Task: estimate the MACE-MPA-0 (machine-learned potential) result for Ca$_{2}$H$_{3}$PO$_{6}$ (space group No. 189) (uniaxial [0001] strain of +1.2%).
Answer: energy relative to the unstrained cell 0.367 meV/atom and uniaxial stress, positive in tension 0.866 GPa

Task: estimate the PBE+D3(BJ) result for AlCl3 (space group C2/m) (+1% biaxial strain in the (001) plane).
Answer: static permittivity 6

Q: What does PBE+U give for SrLa3Ni2O8 (space group Amm2)?
A: The energy of formation is -2.9 eV per atom.

Task: estimate the r²SCAN result for a two-dimensional structure of ordered Hf$_{0.5}$Ti$_{0.5}$S$_{2}$.
Answer: computed band gap 0.7 eV

Task: estimate the GGA-PBE result for Pb$_{2}$NbSnO$_{6}$ (space group No. 123).
Answer: energy of formation -1.6 eV per atom

Q: What does optB88-vdW give for Sn$_{2}$PtSe$_{6}$ (space group No. 164)?
A: The computed band gap is 0.0 eV.

Q: What does HSE give for a sheet of PtO2?
A: The computed band gap is 3.3 eV.

Q: What does PET-MAD-S 1.6 (machine-learned potential) give for WPbS$_{2}$Se$_{2}$ (space group No. 156) (remark: doubtful: it includes the strain energy of another functional's geometry)?
A: The energy of formation is -0.2 eV per atom.

Task: estimate the GGA-PBE result for ordered Sc$_{0.375}$In$_{0.25}$Al$_{0.375}$N (space group No. 8) (+2.25% (010) biaxial strain, out-of-plane dimension fixed).
Answer: computed smallest direct gap 1.899 eV

Q: What does B3PW91 give for ordered Sn$_{0.5}$Ge$_{0.5}$ (space group No. 186) (+2.4% (11$\bar{2}$0) biaxial strain, out-of-plane dimension fixed)?
A: The computed smallest direct gap is 0.341 eV.

Task: estimate the PET-MAD-S 1.6 (machine-learned potential) result for Pt.
Answer: shear modulus (Hill average) 28.80 GPa, Young's modulus (Hill average) 82.71 GPa, elastic constant C11 241.8 GPa, elastic constant C12 201.3 GPa, elastic constant C44 36.53 GPa and Poisson's ratio (Hill average) 0.436
As measured, it has a shear modulus of 64 GPa (approximate, sample dependent), a Young's modulus of 170 GPa (fcc), a C11 of 346.7 GPa (single crystal, 300 K), a C12 of 250.7 GPa (cubic, single crystal), a C44 of 76.5 GPa (fcc) and a Poisson's ratio of 0.38 (fcc, commercial purity).

Task: estimate the GW (G0W0 from LDA) result for hexagonal diamond Si (+2.4% [0001] uniaxial strain, lateral dimensions fixed) (remark: doubtful: the step to a band edge, which was taken from another method's bands, may not hold here).
Answer: computed band gap 1.1 eV
When unstrained Si (4-layer polytype, P63/mmc) is measured, the band gap is 1.2 eV (optical transmission).

Task: estimate the r²SCAN result for ordered Zr$_{0.5}$Ti$_{0.5}$Si (space group No. 47).
Answer: energy of formation -0.5 eV per atom

Task: estimate the GGA-PBEsol result for ordered InGa$_{0.5}$Al$_{0.5}$Se$_{3}$ (space group No. 8).
Answer: mean distance from the Se site to its first shell of neighbours 2.581 Å

Q: What does GGA-PBEsol give for Al5As2Sb3 (space group I-4m2) (+1.5% biaxial strain in the (001) plane, other dimensions held)?
A: The energy relative to the unstrained cell is 4.765 meV/atom and the mean in-plane stress, positive in tension is 1.897 GPa.

Task: estimate the GGA-PBEsol result for Co$_{3}$O$_{4}$ (space group No. 227) (remark: not the ground state).
Answer: largest spin moment on one atom 2.159 μB
In the lab, it shows an ordered moment of 3.25 μB (for Co, 4.2 K, Co2+ site).